Crystal & Space group & System & Method & Remark & Result & experimental value \\
\hline
K$_{3}$Cl$_{2}$Br & P$\bar{3}$m1 & (0001) biaxial strain, ε = +2% & DFT (PBEsol) & - & mean atomic volume 28.0 Å^3/atom & - \\
PbSnSe3 & - & sheet, -1.2% uniaxial strain in its plane, at right angles to a shortest lattice vector & LDA (VWN) & - & D(E) averaged from about 0.2 eV below to about 0.2 eV above E$_{F}$ 0.368 states/eV per atom & - \\
Si$_{4}$C$_{3}$Ge & P$\bar{4}$m2 & - & PBE+D3(BJ) & - & D(E) averaged from about 0.2 eV below to about 0.2 eV above E$_{F}$ 0.174 states/eV per atom & - \\
InScSi$_{2}$O$_{7}$ & C2 & - & DFT (PBEsol) & - & average electron effective mass 0.52 mₑ & - \\
CdO & - & nanosheet & HSE06 hybrid DFT & - & electron affinity χ 3.93 eV & - \\
TiRuTe & F$\bar{4}$3m & (111) biaxial strain, ε = +4.5% & r2SCAN meta-GGA & - & directionally averaged hole effective mass (harmonic mean) 0.550 mₑ; energy difference ΔE with respect to the unstrained lattice 49.91 meV atom⁻¹; mean in-plane stress σ$_{∥}$ (positive = tensile) 8.951 GPa & - \\
GeSi$_{7}$ & P$\bar{4}$3m & (001) biaxial strain, ε = -2.25% & SCAN & - & mean atomic volume 19.7 Å^3/atom & - \\
Ru & - & -3.6% biaxial strain in (11$\bar{2}$0), no Poisson relaxation & GFN1-xTB (tight binding) & without LO-TO splitting & maximum zone-center phonon frequency (no LO-TO splitting) 297 cm⁻¹ & - \\
TiPt$_{2}$Pd & P4mm & lattice fixed to that of TiCo$_{2}$Pd & SCAN & doubtful & net spin moment 0.10 μB per atom & - \\
Se & P3$_{1}$21 & (0001) biaxial strain, ε = +2% & HSE06 hybrid DFT & - & theoretical E$_{gap}$ 1.31 eV & unstrained Se (P3121): band gap = 1.8 eV (298 K) \\
Sr2TiSnO6 & I4/m & +1.6% uniaxial strain along [001] & DFT (PBEsol) & - & theoretical E$_{gap}$ 2.99 eV & - \\
NaSb & P4/mmm & - & DFT (PBE) & - & lowest optical phonon frequency at Γ (imaginary shown as negative) 106.6 cm⁻¹ & - \\
SnSi$_{5}$C$_{2}$Ge$_{4}$ & Cm & - & DFT (PBE) & - & D(E) averaged from about 0.4 eV below to about 0.4 eV above E$_{F}$ 0.069 states/eV per atom & - \\
B2NP & P3m1 & - & MACE-MPA-0 (machine-learned potential) & - & B$_{0}$ 187 GPa & - \\
GeSi$_{2}$ & I$\bar{4}$m2 & (001) biaxial strain, ε = +0.5% & MACE-MPA-0 (machine-learned potential) & without LO-TO splitting & maximum zone-center phonon frequency (no LO-TO splitting) 390 cm⁻¹ & - \\
La$_{2}$PtAuAl$_{6}$ & Cm & - & DFT (PBEsol) & - & mean atomic volume 20.3 Å^3/atom & - \\
cinnabar-type CdTe & P3121 & +1.5% biaxial strain in the (10-10) plane & bond-order (force field) & - & mean atomic volume 30.7 Å^3/atom & unstrained CdTe (F-43m): volume = 34.01 Å³/atom (diffraction) \\
Ga3AlP4 & Pmm2 & +1.12% shear strain between [100] and [010] & DFT (PBEsol) & - & energy difference ΔE with respect to the unstrained lattice 0.282 meV atom⁻¹; τ$_{shear}$ 0.399 GPa & - \\
SnS & - & nanosheet & vdW-DF2 & - & average two-dimensional elastic modulus E$_{2D}$ 42.75 N/m & - \\
HfSn3O8 & C222 & -0.75% biaxial strain in the (001) plane & mBJ & - & average electron effective mass 0.42 mₑ & - \\
In4Ga4Se6TeS & Amm2 & +2% uniaxial strain along [010], other dimensions held & PET-OMAD-S (machine-learned potential) & - & energy difference ΔE with respect to the unstrained lattice 1.234 meV atom⁻¹; uniaxial stress (tension positive) 0.781 GPa & - \\
cubic BaZrO3 & Pm-3m & - & revPBE & - & average electron effective mass 0.51 mₑ & - \\
γ-P3N5 & Imm2 & -3.6% uniaxial strain along [001], other dimensions held & DFT (PBEsol) & - & theoretical smallest direct gap 3.105 eV & - \\
Ge$_{2}$SbGaTe$_{5}$ & P3m1 & (0001) biaxial strain, ε = +1.5% & rev-vdW-DF2 & - & energy difference ΔE with respect to the unstrained lattice 2.416 meV atom⁻¹; mean in-plane stress σ$_{∥}$ (positive = tensile) 0.933 GPa & - \\
Ge$_{5}$SiN$_{8}$ & Pm & - & rev-vdW-DF2 & - & average electron effective mass 0.29 mₑ & - \\
Ba$_{2}$Te$_{3}$ & I4$_{1}$md & - & MACE-MPA-0 (machine-learned potential) & - & C44 8.87 GPa; ν$_{VRH}$ 0.307; polycrystalline P-wave velocity 2.841 km s⁻¹; polycrystalline transverse sound velocity 1.499 km s⁻¹; θ$_{D}$ from the mean sound velocity 145.5 K & - \\
Pb2ZrSnO6 & Amm2 & - & DFT (PBEsol) & - & unit-cell parameter a 4.127 Å; lattice parameter b 8.210 Å; length of lattice vector c 8.304 Å; mass density 8.503 g/cm³; average nearest-neighbor distance 2.137 Å; minimum distance from Sn to its nearest neighbors 2.004 Å & - \\
Au$_{9}$HgSn$_{2}$ & C2 & (001) biaxial strain, ε = +3% & WC & - & D(E) averaged from about 0.4 eV below to about 0.4 eV above E$_{F}$ 0.305 states/eV per atom & - \\
FeNi & P3m1 & lattice fixed to that of RuNi & DFT (PBE) & - & average nearest-neighbor distance 2.529 Å; average Fe-site bond length (12 nearest neighbors) 2.617 Å & - \\
TaN & P63mc & - & DFT (PBE) & - & mean atomic volume 13.0 Å^3/atom & TaN (P6/mmm): volume = 11.28 Å³/atom (diffraction) \\
Ba$_{2}$PbSnO$_{6}$ & P4/mmm & - & r2SCAN meta-GGA & doubtful: it includes the strain energy of another functional's geometry & E$_{form}$ -2.21 eV per atom & - \\
Pb2NiWO6 & Fm-3m & +1% uniaxial strain along [001] & HSE06 hybrid DFT & - & theoretical E$_{gap}$ 3.52 eV & - \\